First-principles data

LDA (VWN) gives HfSiC₂ in P3m1 (-0.8% strain applied along the [1-100] axis) a computed band gap of 1.10 eV.
LDA gives calcium molybdenum arsenide (CaMo₂As₂) in I4/mmm a computed band gap of 0.00 eV.
HSE06@PBE gives ordered Rb₀.₇₅Li₀.₂₅I in Pm-3m a computed band gap of 4.13 eV.
Measurements on unstrained AlN (adamantine, P63mc) find a band gap of 6.2 eV (300 K). HSE06@PBE gives aluminum nitride (AlN) (-1.5% strain applied along the [1-100] axis) a computed band gap of 5.65 eV.
Measurements on unstrained ZnS (F-43m) find a band gap of 3.7 eV (295 K, optical transmission). PBE predicts that zinc-blende ZnS in F-43m (+2.25% shear strain between [001] and [110]) has a computed band gap of 2.18 eV.
LDA+SOC gives the Ti-W compound TiW₂ in P-3m1 a computed band gap of 0.00 eV.
HSE06@PBE gives B2AsSb in R3m (+1.5% uniaxial strain along [0001]) a computed band gap of 1.20 eV.
Experiment gives SiO2 (phase not stated) a band gap of 9.0 eV (300 K). PBEsol gives SiO2 in Cc a computed band gap of 5.60 eV.
HSE06@PBE predicts that NaYSe2 in R-3m (on the lattice of NaYS2) has a computed band gap of 2.36 eV.
Experimentally, unstrained ZrO2 (tetragonal, P42/nmc) has a band gap of 5.8 eV. GW (G0W0@LDA) gives t-ZrO₂ (+1% strain applied along the [110] axis) a computed band gap of 5.65 eV.
GW (G0W0@PBE) gives B₃As₂Sb in P3m1 a computed band gap of 1.13 eV.
In experiments on BN (F-43m), the band gap is 6.4 eV (zincblende, 300 K). HSE03 gives BN in F-43m a computed band gap of 5.55 eV.
PBEsol gives hexagonal ReB₂ (+1% strain along [0001], no Poisson relaxation) a computed band gap of 0.00 eV.
r2SCAN predicts that Ag2PtCl6 in Fm-3m has a computed band gap of 1.66 eV.
PBEsol gives NbRuCo2 in P4/mmm a computed band gap of 0.00 eV.
Measurements on WC (P-6m2) at ambient pressure find a band gap of 0 eV (a metal, no gap). r2SCAN predicts that hexagonal WC in P-6m2 (at 2.5 GPa) has a computed band gap of 0.00 eV.